Relaxed structures from a DFT study of Ir on Zn's site in ZnInGaO4 (R3m); ordered model

They can include metastable forms, forms that only their symmetry keeps from distorting, and reference structures, such as a clean host or a free molecule. Many lattices were held, and may come from another functional.

A supercell with the defect (9 Ga, 9 In, 1 Ir, 36 O and 8 Zn atoms, charge +3), relaxed in r2SCAN:
63
Lattice="-4.9757 -8.6182 0 -9.9514 0 0 3.3171 -3.8303 -8.603" pbc="T T T"
Ir -6.645 -3.837 -8.434
O -1.646 -10.609 -8.158
O -5.033 -4.737 -8.159
O -8.287 -10.528 -8.059
O 1.704 -4.758 -8.142
O -4.995 -10.539 -8.045
O -6.65 -7.672 -8.045
O -3.297 -7.647 -8.045
O -0.004 -7.648 -8.048
O -1.651 -4.794 -8.049
O -6.638 -3.833 -6.348
O -9.99 -9.59 -6.184
O -3.286 -9.592 -6.189
O -4.975 -6.668 -6.19
O -3.349 -3.856 -6.182
Ga -8.301 -10.538 -6.088
Ga -4.979 -10.533 -6.065
O -6.638 -9.578 -6.077
Ga -9.96 -7.658 -6.075
Ga -6.636 -7.663 -6.066
Ga -3.313 -7.658 -6.066
O -8.293 -6.672 -6.148
O -1.665 -6.706 -6.072
Ga -1.661 -4.795 -6.074
O 0.026 -3.845 -6.146
Ga -11.61 -10.491 -5.951
Ga -4.938 -4.809 -5.951
Ga -8.335 -4.812 -5.944
O -3.347 -1.931 -4.156
O -9.928 -7.679 -4.142
O -3.371 -7.691 -4.116
O -6.599 -7.646 -4.114
O -8.238 -4.756 -4.081
O -5.027 -4.765 -4.09
O -1.663 -4.757 -4.141
O -6.641 -1.97 -4.09
O 0.029 -1.891 -4.114
In -6.654 -9.586 -3.104
In -11.605 -6.699 -3.105
In -13.259 -9.582 -3.01
In -9.939 -9.578 -3.043
In -8.288 -6.71 -3.035
In -4.977 -6.69 -3.01
In -9.955 -3.822 -3.034
In -3.314 -3.817 -3.042
In -6.629 -3.826 -2.912
O -11.604 -8.608 -2.005
O -8.27 -8.627 -1.998
O -9.952 -5.745 -2.009
O -3.307 -5.743 -2.004
O -4.952 -2.858 -1.971
O -1.655 -2.847 -1.998
O -6.631 -5.767 -1.946
O -8.31 -2.858 -1.947
O -4.983 -8.621 -1.84
Zn -11.492 -8.555 -0.064
Zn -8.393 -8.563 -0.064
Zn -13.156 -5.672 -0.064
Zn -11.615 -2.985 -0.063
Zn -9.954 -5.745 -0.042
Zn -6.746 -5.686 -0.01
Zn -8.298 -2.997 -0.01
Zn -4.968 -2.866 -0.016

A supercell with the defect (25 Ga, 25 In, 1 Ir, 100 O and 24 Zn atoms, charge +3), relaxed in r2SCAN:
175
Lattice="-8.2929 -4.7879 8.603 0 9.5758 8.603 -8.2929 4.7879 -8.603" pbc="T T T"
Ir -8.293 4.787 -8.434
O -8.293 4.787 -6.343
Ga -9.994 3.806 -5.938
Ga -6.591 3.806 -5.938
Ga -8.293 6.752 -5.938
O -9.897 3.862 -4.076
O -6.689 3.862 -4.076
O -8.293 6.639 -4.076
In -13.259 1.921 -3.085
In -3.327 1.921 -3.085
In -8.293 10.522 -3.084
In -9.944 1.904 -2.996
In -6.641 1.904 -2.996
In -11.616 4.799 -2.996
In -4.97 4.799 -2.996
In -9.964 7.66 -2.996
In -6.621 7.66 -2.996
In -8.293 4.788 -2.871
O -11.611 2.872 -1.982
O -4.975 2.872 -1.982
O -8.293 8.619 -1.982
O -8.293 2.849 -1.935
O -9.972 5.757 -1.935
O -6.614 5.757 -1.936
Zn -13.111 0.061 -0.065
Zn -3.475 0.061 -0.065
Zn -14.795 2.979 -0.065
Zn -1.791 2.979 -0.065
Zn -9.978 11.324 -0.065
Zn -6.608 11.323 -0.065
Zn -11.581 2.89 -0.005
Zn -8.293 2.858 0.048
Zn -5.005 2.89 -0.005
Zn -9.964 5.753 0.048
Zn -6.622 5.753 0.048
Zn -8.293 8.585 -0.005
O -13.271 1.914 0.546
O -3.315 1.914 0.546
O -8.293 4.788 0.547
O -8.293 10.536 0.546
O -9.964 1.893 0.555
O -6.621 1.893 0.555
O -11.635 4.788 0.555
O -4.95 4.788 0.555
O -9.964 7.683 0.555
O -6.621 7.683 0.555
O -13.3 -0.026 2.425
O -3.286 -0.026 2.424
O -14.966 2.858 2.424
O -1.62 2.858 2.424
O -9.958 11.532 2.423
O -6.627 11.532 2.423
Ga -11.598 -0.973 2.529
Ga -8.293 -0.964 2.528
Ga -4.988 -0.973 2.529
O -9.955 -0.009 2.516
O -6.63 -0.009 2.516
Ga -13.276 1.911 2.53
Ga -9.956 1.91 2.526
Ga -6.629 1.91 2.526
Ga -3.31 1.911 2.53
O -11.627 2.863 2.499
O -8.293 2.866 2.483
O -4.958 2.863 2.499
Ga -14.934 4.806 2.529
Ga -11.617 4.787 2.526
Ga -8.293 4.788 2.526
Ga -4.968 4.787 2.526
Ga -1.651 4.806 2.529
O -13.278 5.747 2.516
O -9.957 5.749 2.483
O -6.629 5.749 2.483
O -3.307 5.747 2.516
Ga -13.274 7.664 2.528
Ga -9.954 7.668 2.526
Ga -6.632 7.668 2.526
Ga -3.311 7.664 2.528
O -11.616 8.626 2.516
O -8.293 8.638 2.499
O -4.969 8.626 2.516
Ga -11.629 10.531 2.529
Ga -8.293 10.542 2.53
Ga -4.956 10.531 2.529
O -11.644 -0.937 4.474
O -8.293 -0.947 4.483
O -4.941 -0.937 4.474
O -13.302 1.896 4.466
O -9.955 1.924 4.469
O -6.631 1.924 4.469
O -3.284 1.896 4.466
O -14.926 4.747 4.474
O -1.659 4.747 4.474
O -11.604 4.78 4.469
O -8.293 4.788 4.466
O -4.981 4.78 4.469
O -13.259 7.655 4.483
O -9.942 7.659 4.469
O -6.644 7.659 4.469
O -3.326 7.655 4.483
O -11.575 10.553 4.474
O -8.293 10.572 4.466
O -5.011 10.553 4.474
In -9.953 0.019 5.531
In -6.632 0.019 5.531
In -11.605 2.876 5.542
In -8.293 2.881 5.549
In -4.981 2.876 5.542
In -13.253 5.735 5.53
In -9.944 5.742 5.549
In -6.641 5.742 5.549
In -3.332 5.735 5.53
In -11.593 8.61 5.53
In -8.293 8.613 5.542
In -4.993 8.611 5.53
In -8.293 -2.842 5.551
In -14.9 8.603 5.55
In -1.685 8.603 5.55
O -9.962 -1.907 6.606
O -6.623 -1.907 6.606
O -11.601 0.968 6.619
O -8.293 0.96 6.603
O -4.985 0.968 6.619
O -13.255 3.833 6.619
O -9.951 3.831 6.611
O -6.635 3.831 6.611
O -3.331 3.833 6.619
O -14.925 6.69 6.606
O -11.608 6.702 6.602
O -8.293 6.702 6.611
O -4.978 6.702 6.602
O -1.66 6.69 6.606
O -13.255 9.581 6.605
O -9.947 9.563 6.619
O -6.639 9.563 6.619
O -3.33 9.581 6.605
Zn -11.609 0.988 8.592
Zn -8.293 1.001 8.561
Zn -4.977 0.988 8.592
Zn -13.241 3.816 8.592
Zn -9.94 3.837 8.578
Zn -6.646 3.837 8.578
Zn -3.344 3.816 8.592
Zn -11.572 6.681 8.561
Zn -8.293 6.689 8.577
Zn -5.013 6.681 8.561
Zn -9.925 9.559 8.592
Zn -6.66 9.559 8.592
O -8.293 -2.94 9.041
O -14.983 8.653 9.039
O -1.603 8.653 9.04
O -9.933 0.024 9.161
O -6.653 0.024 9.161
O -11.591 2.884 9.168
O -8.293 2.883 9.172
O -4.994 2.884 9.168
O -13.238 5.749 9.161
O -9.942 5.74 9.172
O -6.643 5.74 9.172
O -3.348 5.749 9.161
O -11.598 8.59 9.161
O -8.293 8.597 9.167
O -4.987 8.59 9.161
Ga -8.293 2.89 11.141
Ga -9.936 5.737 11.141
Ga -6.649 5.737 11.141
O -8.293 0.979 11.158
O -9.948 3.833 11.152
O -6.638 3.833 11.152
O -11.591 6.693 11.158
O -8.293 6.699 11.151
O -4.994 6.693 11.158
O -8.293 2.904 13.129
O -9.924 5.73 13.128
O -6.662 5.73 13.129
O -8.293 4.788 15.372

A supercell with the defect (9 Ga, 9 In, 1 Ir, 36 O and 8 Zn atoms, charge +3), relaxed in HSE06:
63
Lattice="-4.9688 -8.6062 0 -9.9376 0 0 3.3125 -3.825 -8.6122" pbc="T T T"
Ir -6.632 -3.83 -8.433
O -1.645 -10.608 -8.168
O -5.038 -4.726 -8.168
O 1.719 -4.744 -8.152
O -8.275 -10.514 -8.057
O -4.987 -10.523 -8.041
O -6.639 -7.662 -8.042
O -3.295 -7.639 -8.044
O -0.001 -7.64 -8.048
O -1.648 -4.784 -8.049
O -6.627 -3.828 -6.361
O -9.98 -9.58 -6.177
O -3.279 -9.581 -6.181
O -4.967 -6.657 -6.181
O -3.348 -3.854 -6.175
Ga -8.29 -10.524 -6.088
Ga -4.971 -10.518 -6.064
O -6.628 -9.565 -6.075
Ga -6.625 -7.653 -6.064
Ga -9.946 -7.649 -6.079
Ga -3.308 -7.648 -6.066
O -8.28 -6.66 -6.142
O -1.664 -6.699 -6.073
Ga -1.659 -4.79 -6.079
O 0.031 -3.842 -6.14
Ga -11.594 -10.473 -5.942
Ga -8.325 -4.807 -5.935
Ga -4.928 -4.806 -5.942
O -3.341 -1.929 -4.157
O -9.915 -7.668 -4.147
O -3.368 -7.682 -4.113
O -6.588 -7.64 -4.11
O -5.022 -4.76 -4.09
O -1.66 -4.753 -4.146
O -8.226 -4.75 -4.081
O -6.633 -1.97 -4.09
O 0.027 -1.886 -4.11
In -9.925 -9.566 -3.054
In -6.644 -9.574 -3.103
In -11.588 -6.691 -3.116
In -3.309 -3.813 -3.054
In -13.243 -9.569 -3.011
In -8.277 -6.702 -3.044
In -4.97 -6.685 -3.011
In -9.943 -3.818 -3.043
In -6.619 -3.822 -2.918
O -11.585 -8.597 -2.022
O -8.262 -8.614 -2.013
O -6.623 -5.758 -1.961
O -9.938 -5.738 -2.022
O -3.301 -5.734 -2.022
O -8.298 -2.858 -1.961
O -4.945 -2.855 -1.984
O -1.654 -2.848 -2.013
O -4.973 -8.609 -1.824
Zn -11.472 -8.538 -0.078
Zn -8.385 -8.546 -0.074
Zn -13.131 -5.664 -0.077
Zn -11.595 -2.988 -0.074
Zn -9.939 -5.737 -0.044
Zn -6.739 -5.678 -0.019
Zn -8.287 -2.997 -0.019
Zn -4.96 -2.863 -0.02

A supercell with the defect (9 Ga, 9 In, 1 Ir, 36 O and 8 Zn atoms, charge +3), relaxed in PBEsol:
63
Lattice="-4.9748 -8.6167 0 -9.9497 0 0 3.3166 -3.8296 -8.5971" pbc="T T T"
Ir -6.645 -3.838 -8.419
O -1.644 -10.609 -8.149
O -8.284 -10.527 -8.053
O 1.702 -4.759 -8.133
O -5.031 -4.735 -8.148
O -4.995 -10.537 -8.039
O -6.648 -7.674 -8.039
O -3.292 -7.644 -8.039
O -0.006 -7.645 -8.045
O -1.65 -4.796 -8.046
O -6.638 -3.835 -6.357
O -9.986 -9.588 -6.186
O -3.286 -9.59 -6.193
O -4.972 -6.67 -6.194
O -3.345 -3.856 -6.183
Ga -8.298 -10.536 -6.081
Ga -4.978 -10.531 -6.057
O -6.636 -9.577 -6.069
Ga -9.958 -7.657 -6.069
Ga -6.634 -7.663 -6.058
Ga -3.311 -7.657 -6.058
O -8.291 -6.674 -6.148
O -1.665 -6.706 -6.063
Ga -1.66 -4.796 -6.068
O 0.024 -3.845 -6.146
Ga -11.607 -10.486 -5.948
Ga -8.337 -4.814 -5.938
Ga -4.933 -4.81 -5.948
O -9.925 -7.678 -4.136
O -3.371 -7.691 -4.107
O -6.598 -7.644 -4.106
O -8.238 -4.757 -4.075
O -5.026 -4.768 -4.086
O -1.662 -4.757 -4.135
O -6.642 -1.969 -4.087
O -3.346 -1.931 -4.149
O 0.03 -1.892 -4.105
In -6.651 -9.584 -3.095
In -11.603 -6.699 -3.102
In -13.258 -9.58 -3
In -9.939 -9.577 -3.04
In -8.286 -6.71 -3.028
In -4.976 -6.692 -2.999
In -9.954 -3.822 -3.028
In -3.314 -3.819 -3.04
In -6.628 -3.827 -2.911
O -11.6 -8.607 -2.002
O -8.27 -8.626 -1.995
O -9.951 -5.746 -2.007
O -3.305 -5.742 -2.001
O -4.951 -2.859 -1.972
O -1.656 -2.849 -1.995
O -6.63 -5.765 -1.942
O -8.307 -2.86 -1.942
O -4.982 -8.621 -1.827
Zn -11.49 -8.553 -0.063
Zn -8.391 -8.561 -0.061
Zn -13.152 -5.672 -0.062
Zn -11.611 -2.986 -0.061
Zn -9.952 -5.745 -0.042
Zn -6.744 -5.685 -0.005
Zn -8.295 -2.997 -0.005
Zn -4.967 -2.867 -0.02
